formula, space group, system, method, result, experimental value
rhombohedral CaSnN2, R-3m, -, r2SCAN+rVV10, net moment 0.00 μB/atom, -
LuCoB4, Cmmm, -, r²SCAN, net moment 0.00 μB/atom, -
orthorhombic PbSe, Cmcm, "gap: HSE06, wavelength: 589, thickness: 500", "r2SCAN+rVV10 with independent particles and HSE06's gap, where absorption reaches 1 per μm", photon energy at which absorption reaches 1 per μm 1.37 eV, -
rhombohedral Li4Mn3O8, R-3m, -, r2SCAN+U, volume 9.2 Å³/atom, -
CsH4F5, I-4, -, HSE, calculated least direct gap 9.78 eV, -
BaSrFe4O8, Cmc21, -, r²SCAN, largest atomic moment 3.49 μB; magnetisation 0.00 T; lead of parallel spins over the best other order -451 meV per magnetic atom, -
orthorhombic TlMn2CrO6, Cmcm, -, HSE, band gap by HSE06 3.00 eV, -
monoclinic PbSnF4, P2_1, -, r²SCAN, net moment 0.00 μB/atom, -
rhombohedral CdMnO2, R-3m, -, r2SCAN+U, energy of formation -1.63 eV/atom, -
orthorhombic Cs2Ni3S4, Fmmm, -, HSE, calculated band gap 2.42 eV, -
tetragonal KCdP, P4/nmm, -, r²SCAN, volume 25.8 Å³/atom, -
hexagonal Ni6Ge2B, P-62m, -, r²SCAN, bulk modulus 209 GPa, -
VRuP, Pnma, -, r²SCAN, net moment 0.00 μB/atom, -
stishovite (SiO2), P4_2/mnm, -, GGA-PBE, shear modulus 200 GPa; Young's modulus 480 GPa, "shear modulus 220 GPa (stishovite, 298 K, Voigt-Reuss-Hill average), Young's modulus 531 GPa (ultrasonic sound velocities)"
orthorhombic RbCoF4, Cmcm, -, r2SCAN+U, energy of formation -2.48 eV/atom, -
tetragonal V5Si3, -, -, GGA-PBE, volume 13.1 Å³/atom, volume 13.21 Å³/atom (diffraction)